Experimentally, MnBaSb2 (I4/mmm) has an ordered moment of 3.95 μB (for Mn, at 4 K, by neutron diffraction, on a single crystal). Calculations on tetragonal MnBaSb₂ [I4/mmm, No. 139] (+0.5% (001) biaxial strain) with hybrid DFT (HSE06) yield a maximum site-projected spin moment of 4.324 μ_B.
With DFT (r2SCAN), we obtain for rhombohedral BaB₂VO₆ [R3̄, No. 148] a maximum site-projected spin moment of 1.020 μ_B.
Measurements on unstrained BiFeO3 (R3c) find an ordered moment of 3.75 μB (for Fe). Calculations on tetragonal bismuth ferrite (ε_biax = +4.5% in the (001) plane, all other strains zero) with rev-vdW-DF2 yield a maximum site-projected spin moment of 3.738 μ_B, an energy relative to the unstrained structure of 39.09 meV atom⁻¹ and a mean in-plane stress (negative in compression) of 9.841 GPa.
Calculations on orthorhombic Mn₄MoBP [Cmc2₁, No. 36] with DFT-PBE yield a maximum site-projected spin moment of 2.570 μ_B.
Calculations on Fe2Co4InAl [R-3m] (+1.2% biaxial strain in the (0001) plane) with DFT-PBE yield a maximum site-projected spin moment of 2.783 μ_B, an energy relative to the unstrained structure of 3.896 meV atom⁻¹ and a mean in-plane stress (negative in compression) of 4.048 GPa.
Calculations on NiVO3F2 [Cmcm] with DFT (r2SCAN) yield a maximum site-projected spin moment of 1.850 μ_B.
Calculations on rhombohedral Sc₂YTiO₆ [R32, No. 155] (under 10 GPa) with DFT-PBE yield a maximum site-projected spin moment of 0.861 μ_B.
With DFT-PBE, we obtain for monoclinic Mn₂SeTe [P2/m, No. 10] a maximum site-projected spin moment of 4.066 μ_B.
When CrN (phase not stated) at ambient pressure is measured, the ordered moment is 2.36 μB (for Cr, 4.2 K, low-temperature distorted phase, neutron diffraction). Calculations on tetragonal chromium nitride [I4/mmm, No. 139] (under 5 GPa) with DFT (r2SCAN) yield a maximum site-projected spin moment of 2.295 μ_B.
Measurements on unstrained FePd (P4/mmm) find an ordered moment of 2.9 μB (for Fe, neutron diffraction). With DFT-PBEsol, we obtain for hexagonal FePd [P6̄m2, No. 187] (lattice parameters set to CoFe values) (remark: doubtful) a maximum site-projected spin moment of 1.759 μ_B.
Calculations on orthorhombic Mn₂BiK₃O₆ [Fddd, No. 70] with DFT (r2SCAN) yield a maximum site-projected spin moment of 4.520 μ_B.
Experimentally, unstrained BiCrO3 (C2/c) has an ordered moment of 2.55 μB (for Cr, by neutron diffraction). With PBE0, we obtain for BiCrO3 [R32] (-3% uniaxial strain along [0001], other dimensions held) a maximum site-projected spin moment of 2.453 μ_B.
As measured, unstrained MnGe (B20, P213) has an ordered moment of 1.81 μB (for Mn, neutron powder diffraction). With DFT-PBEsol, we obtain for cubic manganese monogermanide [P2₁3, No. 198] (lattice parameters set to RuGe values) a maximum site-projected spin moment of 2.212 μ_B.
With DFT-PBE, we obtain for cubic Fe₂₁WVC₆ [F4̄3m, No. 216] a maximum site-projected spin moment of 2.480 μ_B.
Experimentally, MnTiO3 (R3c) has an ordered moment of 3.9 μB (for Mn, at 2 K, by neutron diffraction). With DFT (r2SCAN), we obtain for manganese titanate-II a maximum site-projected spin moment of 4.431 μ_B.
Calculations on rhombohedral ZnMnO₃ [R32, No. 155] (ε_biax = +3% in the (0001) plane, all other strains zero) with DFT (r2SCAN) yield a maximum site-projected spin moment of 2.490 μ_B.
With DFT-PBE, we obtain for monoclinic Mn₂STe [P2₁/m, No. 11] (under uniaxial strain of -1.6% in the [001] direction) a maximum site-projected spin moment of 4.051 μ_B, an energy relative to the unstrained structure of 1.450 meV atom⁻¹ and a σ (uniaxial, tension positive) of -1.342 GPa.
With DFT (r2SCAN), we obtain for Fe3ReO6 [P21/c] a maximum site-projected spin moment of 3.790 μ_B.
As measured, HfMn6Sn6 (P6/mmm) has an ordered moment of 2.18 μB (powder, for Mn, 2 K, neutron diffraction). Calculations on HfMn6Sn6 [P6/mmm] with DFT (LDA) yield a maximum site-projected spin moment of 2.475 μ_B.
With DFT-PBE, we obtain for Os2Fe3C [P41212] a maximum site-projected spin moment of 1.860 μ_B.
With DFT-PBE, we obtain for an ultrathin sheet of vanadium diselenide a maximum site-projected spin moment of 0.996 μ_B.
With DFT-PBEsol, we obtain for rhombohedral MnVSr₃O₈ [R3m, No. 160] a maximum site-projected spin moment of 1.581 μ_B.
Calculations on a sheet of CrAsS4 (+0.75% biaxial strain in its plane) with DFT (r2SCAN) (remark: not the ground state) yield a maximum site-projected spin moment of 2.988 μ_B, an energy relative to the unstrained structure of 0.798 meV atom⁻¹ and a mean in-plane stress (σ_xx + σ_yy)/2 (negative in compression) of 0.555 N/m.
With DFT-PBEsol, we obtain for orthorhombic NbHf₂TiO₈ [Pmmm, No. 47] (+1.2% (100) biaxial strain) a maximum site-projected spin moment of 0.261 μ_B, an energy relative to the unstrained structure of 3.533 meV atom⁻¹ and a mean in-plane stress (negative in compression) of 4.380 GPa.
Calculations on Gd2CdP2 [Cmc21] with PBE+U yield a maximum site-projected spin moment of 7.000 μ_B.
Calculations on monoclinic V₃Cd₂O₈ [C2/m, No. 12] with DFT (r2SCAN) yield a maximum site-projected spin moment of 1.040 μ_B.
Experiment gives unstrained CuF2 (monoclinic distorted rutile, P21/c) an ordered moment of 0.75 μB (for Cu, neutron powder diffraction). Calculations on CuF2 [Pbca] (-1% uniaxial strain along [100]) with r2SCAN+D3(BJ) yield a maximum site-projected spin moment of 0.742 μ_B, an energy relative to the unstrained structure of 0.281 meV atom⁻¹ and a σ (uniaxial, tension positive) of -0.806 GPa.
With DFT-PBE, we obtain for hexagonal ReMoTe₄ [P6̄m2, No. 187] (under 3 GPa) (remark: doubtful) a maximum site-projected spin moment of 0.448 μ_B.
With PBEsol+U, we obtain for tetragonal Mn₂K₃Cl₇ [I4/mmm, No. 139] a maximum site-projected spin moment of 4.579 μ_B.
Experiment gives MnTe (NiAs type, P63/mmc) an ordered moment of 5 μB (for Mn). With HSEsol, we obtain for NaCl-type manganese telluride (remark: not the ground state) a maximum site-projected spin moment of 4.530 μ_B.
With DFT-PBE, we obtain for La2Cu9Mn3P7 [Pm] a maximum site-projected spin moment of 3.670 μ_B.
With DFT (r2SCAN), we obtain for CuCoGeO4 [Imma] a maximum site-projected spin moment of 2.820 μ_B.